[PBE] hexagonal ReB2 [P6_3/mmc], at p = 8 GPa: density of states within about 0.2 eV of the Fermi level = 0.212 states/eV per atom
[PBEsol] zinc-blende ZnO, at p = 6 GPa: volume = 11.3 Å³/atom; vs experiment: ZnO (P63mc) at ambient pressure: volume 11.80 Å³/atom (diffraction)
[PBEsol] rock-salt LiF: shear modulus (Hill average) = 53.70 GPa, Young's modulus (Hill average) = 129.9 GPa, elastic constant C11 = 132.5 GPa, elastic constant C12 = 45.66 GPa, elastic constant C44 = 61.92 GPa, Poisson's ratio (Hill average) = 0.210; vs experiment: shear modulus 45 GPa, Young's modulus 113 GPa (polycrystal, 298 K), C11 113.97 GPa (NaCl type, single crystal, 298 K), C12 42 GPa (300 K), C44 64.9 GPa (NaCl structure, single crystal, adiabatic, extrapolated to 0 K), Poisson's ratio 0.216 (rock salt, 295 K, adiabatic, Hill average from single-crystal constants, ultrasonic pulse)
[PBE] rock-salt NaBr: hole mass (harmonic mean over directions) = 1.051 m_e